rhombohedral Sb2Te3 [R-3m], -1.5% equibiaxial strain in (0001) by LDA -> volume 30.6 Å³/atom; vs experiment: unstrained Sb2Te3 (R-3m): volume = 31.97 Å³/atom (302 K, diffraction)
tetragonal HfWO5 (hafnium tungsten oxide) [I4mm] by PBEsol (remark: doubtful) -> hole mass (harmonic mean over directions) 1.558 m_e
orthorhombic Hf2ZrTiN4 (hafnium zirconium titanium nitride) [Pmm2], +2% equibiaxial strain in (001) by PET-MAD-S 1.6 (machine-learned potential) -> volume 11.6 Å³/atom
K2LaAlTe4 [C2/m] by PBEsol -> bulk modulus 29 GPa
Bi2Te2S, sheet by PBEsol -> ionization energy 5.36 eV
tetragonal Cs3RbPt2Cl12 (cesium rubidium platinum chloride) [P-4m2] by r2SCAN -> static permittivity 5.2
ZnCl2 (zinc chloride), atomically thin sheet, +1% in-plane biaxial strain by revPBE -> computed smallest direct gap 4.557 eV
hexagonal SnGe (tin germanide) [P63mc] by rVV10 -> computed band gap 0.00 eV
triclinic SnSiGe2O8 [P-1], -0.5% equibiaxial strain in (001) by HSE06@PBE -> computed smallest direct gap 3.852 eV
hexagonal MoRu intermetallic [P-6m2], (0001) biaxial strain, ε_∥ = -3.6%, ε_⊥ = 0 by PBEsol -> mean distance to the nearest neighbour 2.641 Å, shortest distance from Mo to its first shell of neighbours 2.641 Å, longest distance from Mo to its first shell of neighbours 2.678 Å
CsReS4 [I41/amd] by PBE -> volume 36.5 Å³/atom
trigonal Ru2Ni intermetallic [P-3m1] by PBEsol -> elastic Debye temperature 503.8 K